{"compound": "La3PtIn", "space_group": "C2/m", "method": "r2SCAN", "real part of the dielectric function at 633 nm": -5.7, "imaginary part of the dielectric function at 633 nm": 19}
{"compound": "HgZr2Br4", "space_group": "C2/m", "method": "r2SCAN+rVV10", "E_f [eV atom⁻¹]": -1.22}
{"compound": "V5Mo4Pd", "space_group": "P4/mmm", "method": "r2SCAN", "shear modulus μ [GPa]": 67.4, "E [GPa]": 183, "Poisson's ratio": 0.36, "ρ [g cm⁻³]": 8.61, "bulk modulus −V(∂P/∂V) [GPa]": 219, "universal elastic anisotropy index": 0.72}
{"compound": "K7NbP4", "space_group": "Pmn21", "method": "r2SCAN+rVV10", "potassium 3p occupation number per atom": 6.0, "potassium 3p band centre (filled states only, valence band top at zero) [eV]": -14.50, "niobium 4d occupation number per atom": 4.1, "phosphorus 3p occupation number per atom": 4.4, "phosphorus 3p band centre (filled states only, valence band top at zero) [eV]": -1.07}
{"compound": "Mg14ZrBi", "space_group": "P-6m2", "method": "r2SCAN", "real part of the dielectric function at 633 nm": -19, "imaginary part of the dielectric function at 633 nm": 25}
{"compound": "C26H34I2N6Ni", "space_group": "P-1", "method": "r2SCAN+rVV10 shifted to the HSE06 gap", "direct absorption edge (α = 1 μm⁻¹) [eV]": 3.66, "calculated absorption onset energy minus bandgap [eV]": 0.10, "direct absorption edge (α = 10 μm⁻¹) [eV]": 4.83, "coefficient of direct absorption for 589 nm light [per μm]": 0.00, "photovoltaic efficiency limit of a 0.5 μm film from direct optical transitions [%]": 0.3}
{"compound": "RbTlBeBr4", "space_group": "P2_1/m", "method": "r2SCAN+rVV10 shifted to the HSE06 gap", "direct absorption edge (α = 1 μm⁻¹) [eV]": 5.26, "calculated absorption onset energy minus bandgap [eV]": 0.16, "direct absorption edge (α = 10 μm⁻¹) [eV]": 5.38, "coefficient of direct absorption for 589 nm light [per μm]": 0.00, "photovoltaic efficiency limit of a 0.5 μm film from direct optical transitions [%]": 0.0}
{"compound": "BaPd2BiAs", "space_group": "P21/m", "method": "r2SCAN", "worst-axis ρ0λ [×10⁻¹⁶ Ω m²]": 92.2}
{"compound": "ZrNiAs", "space_group": "P-6m2", "method": "r2SCAN", "worst-axis ρ0λ [×10⁻¹⁶ Ω m²]": 13.8}
{"compound": "CrRhCl6", "space_group": "C2", "method": "r2SCAN+U+rVV10", "volume per atom [Å^3/atom]": 22.0}
{"compound": "AmTaN3", "space_group": "Pnma", "method": "r2SCAN", "mean Bader charge on americium atoms [e]": 1.99, "mean Bader charge on tantalum atoms [e]": 2.65, "mean Bader charge on nitrogen atoms [e]": -1.55}
{"compound": "Ag5Ga2Sn2", "space_group": "P-1", "method": "r2SCAN", "Ag 4d PDOS at EF (states/eV/Ag atom)": 0.050, "Ga 4s PDOS at EF (states/eV/Ga atom)": 0.11, "Ga 4p PDOS at EF (states/eV/Ga atom)": 0.32, "Sn 5s PDOS at EF (states/eV/Sn atom)": 0.074, "Sn 5p PDOS at EF (states/eV/Sn atom)": 0.43}
{"compound": "BaAcCrO4", "space_group": "I4mm", "method": "r2SCAN+U", "actinium 5f occupation number per atom": 0.4, "actinium 5f band centre (filled states only, valence band top at zero) [eV]": -2.63, "oxygen 2p occupation number per atom": 5.0, "oxygen 2p band centre (filled states only, valence band top at zero) [eV]": -2.46}
{"compound": "Ta3Al2C", "space_group": "P4_132", "method": "r2SCAN", "principal EFG component Vzz at the Ta site [×10²¹ V/m²]": -39.6, "Ta quadrupolar asymmetry parameter ηQ": 0.90, "magnitude of the Ta quadrupole coupling constant [MHz]": 3035, "highest pure quadrupole resonance frequency of tantalum [MHz]": 593, "principal EFG component Vzz at the Al site [×10²¹ V/m²]": -1.17, "Al quadrupolar asymmetry parameter ηQ": 0.00}
{"compound": "Rb2Li2ZrTe4", "space_group": "C222", "method": "r2SCAN + SOC", "SOC-induced valence-band spin splitting [meV]": 0.00, "coefficient α of the SOC-induced valence-band spin splitting [eV Å]": 0.12, "conduction-electron spin splitting [meV]": 0.00, "conduction-band spin-splitting constant α [eV Å]": 0.08}
{"compound": "Mg6NiO8", "space_group": "Fm-3m", "method": "r2SCAN+U", "mean Bader charge on magnesium atoms [e]": 1.75, "mean Bader charge on nickel atoms [e]": 1.48, "mean Bader charge on oxygen atoms [e]": -1.50}
{"compound": "La8Si5Bi", "space_group": "I-4", "method": "r2SCAN", "real part of the dielectric function at 633 nm": 5.8, "imaginary part of the dielectric function at 633 nm": 14}
{"compound": "Ba2SnBi3", "space_group": "Pnma", "method": "r2SCAN+rVV10", "principal EFG component Vzz at the Sn site [×10²¹ V/m²]": -12.0, "Sn quadrupolar asymmetry parameter ηQ": 0.24}
{"compound": "BaSr3In3", "space_group": "R-3m", "method": "r2SCAN", "remark": "metallic, and in good metals electrons carry most of the heat", "ratio of bulk modulus to shear modulus": 1.67, "P-wave velocity VP [km s⁻¹]": 3.13, "shear wave velocity [km s⁻¹]": 1.81, "mean sound velocity vm [km s⁻¹]": 2.01, "Debye temperature TD [K]": 176, "κ_min [W/m·K]": 0.32}
{"compound": "SrTmNpO6", "space_group": "P-31c", "method": "r2SCAN", "remark": "4f levels left out", "calculated smallest direct gap [eV]": 1.53, "calculated band gap in the presence of spin-orbit coupling [eV]": 1.15, "calculated minimum vertical band gap in the presence of SOC [eV]": 1.19}
{"compound": "Mn4GaAl5", "space_group": "C2/m", "method": "r2SCAN", "elastic stiffness constant C44 [GPa]": 70.3, "elastic stiffness constant C55 [GPa]": 69.2, "elastic stiffness constant C66 [GPa]": 60.0, "elastic stiffness constant C15 [GPa]": -12.3, "elastic stiffness constant C25 [GPa]": -17.2, "elastic stiffness constant C35 [GPa]": 14.8}
{"compound": "Y3VO7", "space_group": "C222_1", "method": "r2SCAN", "CBM effective mass [m_0]": 2.10}
{"compound": "Cr2F5", "space_group": "C2/c", "experiment": "ordered moment = 3.59 μB (for Cr, 2 K, neutron powder diffraction)", "method": "r2SCAN+U", "maximum spin moment within an atomic sphere [μ_B]": 3.06, "energy of the most stable non-altermagnetic spin configuration with respect to the most stable altermagnetic one [meV per magnetic atom]": -0.5}
{"compound": "Pd4Pt3Ag2", "space_group": "C2/m", "method": "r2SCAN", "mean Bader charge on palladium atoms [e]": 0.06, "mean Bader charge on platinum atoms [e]": -0.23, "mean Bader charge on silver atoms [e]": 0.22}
{"compound": "Ir2AgGa2", "space_group": "P4/mbm", "method": "r2SCAN", "calculated band gap in the presence of spin-orbit coupling [eV]": 0.00}
{"compound": "V2RhIr", "space_group": "Amm2", "method": "r2SCAN", "mean Bader charge on vanadium atoms [e]": 1.13, "mean Bader charge on rhodium atoms [e]": -0.93, "mean Bader charge on iridium atoms [e]": -1.33}
{"compound": "SrFe3(CO3)4", "space_group": "R3", "method": "r2SCAN+U", "E above hull [meV atom⁻¹]": 27, "ρ [g cm⁻³]": 3.77}
{"compound": "LiSbS", "space_group": "P2_1/m", "method": "r2SCAN", "calculated electronic band gap [eV]": 0.00}
{"compound": "Y2Pt3CuGa4", "space_group": "P-4m2", "method": "r2SCAN", "mean Bader charge on yttrium atoms [e]": 1.84, "mean Bader charge on platinum atoms [e]": -1.59, "mean Bader charge on copper atoms [e]": -0.18, "mean Bader charge on gallium atoms [e]": 0.32}
{"compound": "Sc6In2C", "space_group": "Fm-3m", "method": "r2SCAN", "principal EFG component Vzz at the Sc site [×10²¹ V/m²]": -5.54, "Sc quadrupolar asymmetry parameter ηQ": 0.00, "magnitude of the Sc quadrupole coupling constant [MHz]": 29.5, "highest pure quadrupole resonance frequency of scandium [MHz]": 6.31, "principal EFG component Vzz at the In site [×10²¹ V/m²]": 0.00, "principal EFG component Vzz at the C site [×10²¹ V/m²]": 0.00}
{"compound": "CsRbB2Br8", "space_group": "P-3", "method": "r2SCAN+rVV10", "magnitude of the Rb quadrupole coupling constant [MHz]": 3.66, "highest pure quadrupole resonance frequency of rubidium [MHz]": 1.83, "principal EFG component Vzz at the B site [×10²¹ V/m²]": -0.118, "B quadrupolar asymmetry parameter ηQ": 0.00, "magnitude of the B quadrupole coupling constant [MHz]": 0.116, "highest pure quadrupole resonance frequency of boron [MHz]": 0.058}
{"compound": "Sr4Pd4Si", "space_group": "P4_2/n", "method": "r2SCAN", "magnitude of the Pd quadrupole coupling constant [MHz]": 135, "highest pure quadrupole resonance frequency of palladium [MHz]": 38.0, "principal EFG component Vzz at the Si site [×10²¹ V/m²]": 2.15, "Si quadrupolar asymmetry parameter ηQ": 0.00}